Calculated properties

compound, space group, system, theory, result, experimental value
layered LiCoO2, R-3m, at 15 GPa, PBEsol, C44 103.7 GPa; polycrystalline Poisson's ratio ν (Hill average) 0.275; polycrystalline P-wave velocity 8.298 km s⁻¹; polycrystalline transverse sound velocity 4.621 km s⁻¹; elastic Debye temperature θD 790.5 K, "LiCoO2 (R-3m): longitudinal speed of sound 6.96 km/s (roughly, at 95% of full density, by pulse-echo ultrasound, on a textured polycrystal); LiCoO2 (R-3m) at ambient pressure: Poisson's ratio 0.24 (pulse-echo ultrasound), transverse speed of sound 4.088 km/s (polycrystal, 95% dense, ultrasonic pulse-echo)"
hexagonal Ta2NbN3, P-6m2, -, PET-MAD-S 1.6 (machine-learned potential), C44 209.8 GPa; polycrystalline Poisson's ratio ν (Hill average) 0.184; polycrystalline P-wave velocity 6.688 km s⁻¹; polycrystalline transverse sound velocity 4.162 km s⁻¹; elastic Debye temperature θD 618.1 K, -
tetragonal ZrPt2Si2, I4/mmm, -, PET-OMAD-S (machine-learned potential), C44 67.80 GPa; polycrystalline Poisson's ratio ν (Hill average) 0.365; polycrystalline P-wave velocity 4.794 km s⁻¹; polycrystalline transverse sound velocity 2.209 km s⁻¹; elastic Debye temperature θD 295.8 K, -
roquesite (CuInS2), -, -, PBEsol, C44 38.72 GPa; polycrystalline Poisson's ratio ν (Hill average) 0.343; polycrystalline P-wave velocity 4.791 km s⁻¹; polycrystalline transverse sound velocity 2.342 km s⁻¹; elastic Debye temperature θD 284.9 K, Debye temperature 273 K (T -> 0 K)
tetragonal Hg2ZnTe3, I-4m2, -, PBEsol, C44 23.48 GPa; polycrystalline Poisson's ratio ν (Hill average) 0.336; polycrystalline P-wave velocity 3.018 km s⁻¹; polycrystalline transverse sound velocity 1.502 km s⁻¹; elastic Debye temperature θD 157.5 K, -
LiGa2, Fm-3m, on the lattice of AuGa2, PBEsol, C44 1.22 GPa; direction-averaged Drude plasma frequency 8.901 eV; orientation-averaged ρλ product 7.493 10⁻¹⁶ Ω m²; polycrystalline Poisson's ratio ν (Hill average) 0.478; polycrystalline P-wave velocity 2.419 km s⁻¹; polycrystalline transverse sound velocity 0.493 km s⁻¹, -
hexagonal WVN2, P-6m2, -, MACE-MPA-0 (machine-learned potential), C44 132.7 GPa; polycrystalline Poisson's ratio ν (Hill average) 0.301; polycrystalline P-wave velocity 6.813 km s⁻¹; polycrystalline transverse sound velocity 3.635 km s⁻¹; elastic Debye temperature θD 574.0 K, -
trigonal ordered In0.75Al0.25P, P3m1, -, PET-OMAD-S (machine-learned potential), C44 27.32 GPa; polycrystalline Poisson's ratio ν (Hill average) 0.299; Vickers hardness predicted by an empirical model 4.830 GPa; polycrystalline P-wave velocity 5.117 km s⁻¹; polycrystalline transverse sound velocity 2.738 km s⁻¹; elastic Debye temperature θD 315.2 K, -